DFT results

| Crystal | Space group | Theory | Remark | Formation energy per atom [eV per atom] | experimental value |
|---|---|---|---|---|---|
| BaCu3 | R-3m | DFT (r2SCAN) | - | -0.03 | - |
| orthorhombic Cu2GeS2Se | Imm2 | hybrid DFT (HSE06) | - | -0.42 | - |
| tetragonal AlMo2 | I4/mcm | PET-MAD-S 1.6 (machine-learned potential) | - | 0.01 | - |
| orthorhombic ordered AlP0.2Sb0.8 | Imm2 | DFT (r2SCAN) | - | -0.33 | - |
| KN3 | P4/mmm | SevenNet-l3i5+D3(BJ) (machine-learned potential) | - | -0.28 | KN3 (I4/mcm): formation enthalpy = -1.7 kJ/mol (298 K, tabulated standard enthalpy of formation) |
| tetragonal GaPtCa2N | P4/mmm | vdW-DF-cx | - | -0.72 | - |
| Ba2BiTaO6 | R-3 | SevenNet-0+D3(BJ) (machine-learned potential) | - | -2.67 | - |
| monoclinic Sc2Ge2Te7 | C2/m | rSCAN | doubtful: it includes the strain energy of another functional's geometry | -0.45 | - |
| MgGaAlS2Te2 | P1 | DFT-PBEsol | - | -0.74 | - |
| HfTiMn4 | F-43m | RPA@PBEsol | doubtful: it includes the strain energy of another functional's geometry | -0.25 | - |
| rhombohedral TiLaP2 | R-3m | DFT (LDA) | doubtful: it includes the strain energy of another functional's geometry | -1.29 | - |
| KTlS | P3m1 | DFT (r2SCAN) | - | -0.86 | - |
| Lu2AsBi | R-3m | DFT (r2SCAN) | - | -1.28 | - |
| hexagonal Mo2PtWS8 | P-6m2 | DFT (LDA) | doubtful: it includes the strain energy of another functional's geometry | -0.72 | - |
| tetragonal Al5PtCu4 | P4/mmm | DFT (r2SCAN) | - | -0.35 | - |
| rhombohedral RhAgSe2 | R3m | DFT (r2SCAN) | - | -0.35 | - |